We ran SG4 on Sr$_2$AlGaSn$_2$H$_2$ in P3m1, trigonal and found that its hole conductivity effective mass (directional harmonic mean) is 0.129 m_e. As measured, C10H10Br4 (P21/c) at ambient pressure has a volume of 12.87 Å³/atom (298 K, diffraction). We ran rVV10 on C$_{10}$H$_{10}$Br$_4$ in P2$_1$/c, monoclinic (at 6 GPa) and found that its V/N is 10.1 Å³ per atom. We ran PBEsol+D3(BJ) on C$_{12}$H$_8$N$_2$O$_4$ in P$\bar{1}$, triclinic (at 4 GPa) (remark: doubtful) and found that its hole conductivity effective mass (directional harmonic mean) is 4.351 m_e. When the tantalum antimonide Ta$_8$Sb in I4/mmm, tetragonal is calculated with MS-B86bl, the computed band gap is 0.00 eV. When MgSnH6 in R-3 is calculated with PBEsol, the enthalpy of formation is 0.17 eV/atom. In experiments on CsPbBr3 (Pnma), the volume is 39.83 Å³/atom (diffraction). When CsPbBr3 in Amm2 is calculated with PBEsol, the V/N is 39.3 Å³ per atom. When TlCuSe in P4/nmm is calculated with rev-vdW-DF2, the V/N is 22.8 Å³ per atom. When CuHfNS in R$\bar{3}$m, rhombohedral is calculated with r²SCAN, the electron band mass is 0.81 m_e. When SbGa$_3$Se$_4$Te$_2$ in Cm, monoclinic (under uniaxial strain of -0.8% in the [100] direction) is calculated with PBEsol, the E(ε) − E(0) is 0.300 meV/atom and the σ (uniaxial, tension positive) is -0.378 GPa. We ran SG4 on the Nb-Au compound Nb$_5$Au in C2/m, monoclinic and found that its computed band gap is 0.00 eV. When C$_3$H$_9$Br$_2$IS in C2/c, monoclinic (at 2 GPa) is calculated with HSE06, the computed E$_g$ (direct) is 3.508 eV. As measured, MgSiN2 (Pna21) has a = 5.282, b = 6.459, c = 4.986 Å (293 K, powder XRD, on the paper's own axes) and a density of 3.12 g/cm³ (X-ray density, X-ray powder diffraction). When β-NaFeO2-type MgSiN$_2$ is calculated with HSE06, the lattice parameter along the a axis is 5.263 Å, the lattice parameter b is 6.443 Å, the unit-cell parameter c is 4.978 Å, the ρ$_{calc}$ is 3.163 g/cm^3, the average nearest-neighbor distance ⟨d$_{NN}$⟩ is 1.819 Å and the shortest bond length from Mg to its first coordination sphere is 2.064 Å. When chalcopyrite ZnSnN$_2$ in I$\bar{4}$2d, tetragonal is calculated with MS-B86bl, the V/N is 13.8 Å³ per atom. We ran HSE06 on the rubidium telluride RbTe in P$\bar{6}$2m, hexagonal (at 0.5 GPa) and found that its computed band gap is 1.21 eV. We ran rVV10 on MnPt2Al in Cmmm (remark: not the ground state) and found that its V/N is 15.1 Å³ per atom. We ran TM on the strontium gallium phosphide SrGa$_2$P$_2$ in P6$_3$/mmc, hexagonal and found that its threshold energy for strong absorption (10 per micrometer) is 2.027 eV, its reflectance R at λ = 589 nm is 39.62 %, its optical constant n at 589 nm is 4.317, its absorption index k at 589 nm is 0.570, its optical constant n at 193 nm is 1.018 and its absorption index k at 193 nm is 2.390. In the lab, In0.8Ga0.2As (alloy, F-43m) shows a band gap of 0.51 eV (film, 300 K, direct; epitaxial single crystal on (100) GaAs, n = 1e17-1e18 cm-3, electroreflectance). We ran HSE06 on ordered In$_{0.8}$Ga$_{0.2}$As in I$\bar{4}$, tetragonal and found that its computed E$_g$ (direct) is 0.527 eV. When SbAlCl$_6$ in C2/m, monoclinic (ε$_{biax}$ = -0.5% in the (010) plane) is calculated with rev-vdW-DF2, the computed band gap is 3.13 eV. We ran HISS on ordered MnAl$_{1.5}$Ga$_{1.5}$ in Cmm2, orthorhombic and found that its net magnetization is 0.82 Bohr magnetons per atom. We ran vdW-DF3-opt1 on Ta2AuAl in I4/mmm and found that its V/N is 16.6 Å³ per atom. When SiPd2 in I4/mmm is calculated with WC, the average DOS within approximately ±0.4 eV of the Fermi level is 0.341 states/eV per atom. As measured, unstrained HgTe (zincblende, F-43m) has a band gap of 0.0 eV (298 K, zero-gap, direct). When the mercury telluride HgTe in P3$_2$21, trigonal (under uniaxial strain of -3.6% in the [0001] direction) is calculated with LDA, the computed band gap is 0.36 eV. When La$_6$GeBi$_2$ in Amm2, orthorhombic is calculated with r²SCAN+D3(BJ), the enthalpy of formation is -0.84 eV/atom. We ran HSE06 on the Y-Ru-Al-Sn compound YRu$_3$AlSn in P6$_3$/mmc, hexagonal (ε$_{biax}$ = +3.6% in the (0001) plane) and found that its computed band gap is 0.00 eV. When the strontium indium oxide SrIn$_2$O$_4$ in C2/m, monoclinic is calculated with rev-vdW-DF2 (remark: doubtful: it relaxed to a cell whose proportions differ from the given one's by over 8%), the hole conductivity effective mass (directional harmonic mean) is 1.654 m_e. When marcasite FeS$_2$ in Pnnm, orthorhombic (under uniaxial strain of +2.4% in the [010] direction) is calculated with HSE06, the computed band gap is 2.21 eV. We ran PBEsol on BaHSI in P6$_3$mc, hexagonal and found that its static k value is 7.0. When PbHfSiO$_5$ in C2/c, monoclinic is calculated with HSE06, the computed band gap is 4.66 eV. When the tin telluride Sn$_2$Te$_3$ in R$\bar{3}$m, rhombohedral (ε$_{biax}$ = +2.4% in the (0001) plane) is calculated with LDA, the V/N is 30.6 Å³ per atom. When La2TiZnAs2O2 in P-4m2 (on the lattice of La2TiZnSb2O2) is calculated with GAM, the average DOS within approximately ±0.2 eV of the Fermi level is 0.931 states/eV per atom. We ran LDA on the platinum lead germanide Pt$_5$PbGe in P4/mmm, tetragonal and found that its V/N is 16.2 Å³ per atom. We ran rSCAN on the Ni-Pd-Cu-In compound Ni$_2$Pd$_4$Cu$_3$In$_3$ in P3m1, trigonal (remark: doubtful: it includes the strain energy of another functional's geometry) and found that its enthalpy of formation is -0.22 eV/atom.